{"compound": "PZT 50/50 (Pb2ZrTiO6)", "space_group": "P4mm, no. 99", "method": "r2SCAN meta-GGA", "V/N [Å³ per atom]": 13.8}
{"compound": "HgZnSiSe2S2", "space_group": "P-4", "system": "+3% biaxial strain in the (110) plane", "method": "MACE-MPA-0 (machine-learned potential)", "V/N [Å³ per atom]": 25.7}
{"compound": "Mn3BN3", "space_group": "P4/mmm, no. 123", "method": "r2SCAN meta-GGA", "remark": "doubtful", "V/N [Å³ per atom]": 9.9}
{"compound": "AlCu", "space_group": "P4/mmm, no. 123", "system": "biaxial ε∥ = -2%, (110) plane", "method": "DFT (PBE)", "V/N [Å³ per atom]": 13.1, "expt.": "unstrained AlCu (C2/m): volume = 14.03 Å³/atom (diffraction)"}
{"compound": "Mg6SiSnGe", "space_group": "Imm2, no. 44", "system": "biaxial ε∥ = +1.6%, (010) plane", "method": "DFT (PBE)", "V/N [Å³ per atom]": 23.7}
{"compound": "vanadium diselenide (VSe2)", "space_group": "P-3m1, no. 164", "method": "r2SCAN+rVV10", "remark": "doubtful", "V/N [Å³ per atom]": 20.6}
{"compound": "PtNiSi", "space_group": "P6_3/mmc, no. 194", "system": "5 GPa", "method": "DFT (PBE)", "V/N [Å³ per atom]": 12.6}
{"compound": "BaSrHf2O6", "space_group": "Imm2, no. 44", "system": "20 GPa", "method": "r2SCAN meta-GGA", "V/N [Å³ per atom]": 12.8}
{"compound": "Pb2SnZrO6", "space_group": "P4/mmm, no. 123", "method": "SevenNet-l3i5 (machine-learned potential)", "V/N [Å³ per atom]": 14.5}
{"compound": "LaYSb2", "space_group": "P4/mmm, no. 123", "method": "PET-MAD-S 1.6 (machine-learned potential)", "V/N [Å³ per atom]": 32.6}
{"compound": "alpha-Sn", "space_group": "Fd-3m", "system": "at 4 GPa", "method": "DFT (PBEsol)", "V/N [Å³ per atom]": 32.3, "expt.": "Sn (Fd-3m) at ambient pressure: volume = 34.19 Å³/atom (diffraction)"}
{"compound": "SnGe7", "space_group": "P3m1", "method": "PET-OMAD-S (machine-learned potential)", "V/N [Å³ per atom]": 24.2}